Computed values

When β-potassium bismuth sulfide is calculated with GGA-PBEsol, the volume per atom is 26 A^3/atom. Experiment gives KBiS2 (R-3m) a volume of 27.18 Å³/atom (293 K, diffraction).

We ran AM05 on wurtzite zinc telluride and found that its volume per atom is 29 A^3/atom. In the lab, it shows a volume of 27.59 Å³/atom (diffraction).

When BaPbHfSnO$_6$ (space group I$\bar{4}$, tetragonal) is calculated with SevenNet-0 (machine-learned potential), the volume per atom is 14 A^3/atom.

When tetragonal perovskite SZO is calculated with GGA-PBEsol, the volume per atom is 14 A^3/atom. Experiment gives SrZrO3 (Pnma) a volume of 13.79 Å³/atom (diffraction).

We ran PBEsol+D3(BJ) on ordered Sn$_{0.25}$Si$_{0.75}$C (space group P$\bar{4}$3m, cubic) and found that its volume per atom is 12 A^3/atom.

We ran RPBE on Heusler TiAlCo$_2$ (space group Fm$\bar{3}$m, cubic) (remark: doubtful) and found that its volume per atom is 13 A^3/atom.

When o-zirconium ruthenium phosphide is calculated with PET-OMat-S (machine-learned potential), the volume per atom is 15 A^3/atom.

We ran GGA-PBEsol on LiSiNO (space group Pca2$_1$, orthorhombic) and found that its volume per atom is 10 A^3/atom.

When ordered In$_{0.25}$Ga$_{0.75}$As (space group Cm, monoclinic) is calculated with MACE-MPA-0 (machine-learned potential), the volume per atom is 25 A^3/atom.

We ran GGA-PBEsol on ordered Mg$_{0.75}$Zn$_{0.25}$Ge$_{0.5}$Si$_{0.5}$N$_2$ (space group P1, triclinic) and found that its volume per atom is 11 A^3/atom.

We ran MACE-MPA-0 (machine-learned potential) on InGaO$_3$ (space group R$\bar{3}$, rhombohedral) and found that its volume per atom is 12 A^3/atom. In the lab, InGaO3 (P63/mmc) shows a volume of 11.42 Å³/atom (diffraction).

We ran GGA-PBEsol on ordered PbS$_{0.5}$Se$_{0.5}$ (space group P4/nmm, tetragonal) and found that its volume per atom is 27 A^3/atom.

We ran GGA-PBEsol on Ni$_2$AuIn$_2$ (space group P3m1, trigonal) and found that its volume per atom is 17 A^3/atom.

We ran MACE-MPA-0 (machine-learned potential) on Ag$_2$Se (silver(I) selenide) (space group Cmcm, orthorhombic) (remark: doubtful: it relaxed to a cell whose proportions differ from the given one's by over 8%) and found that its volume per atom is 25 A^3/atom. In experiments on Ag2Se (P212121), the volume is 19.80 Å³/atom (diffraction).

We ran GGA-PBEsol on Ga3AlN4 (space group Cm) and found that its volume per atom is 11 A^3/atom.

When LaNiBN (space group P4/nmm, tetragonal) is calculated with GGA-PBE, the volume per atom is 13 A^3/atom. As measured, it has a volume of 13.29 Å³/atom (diffraction).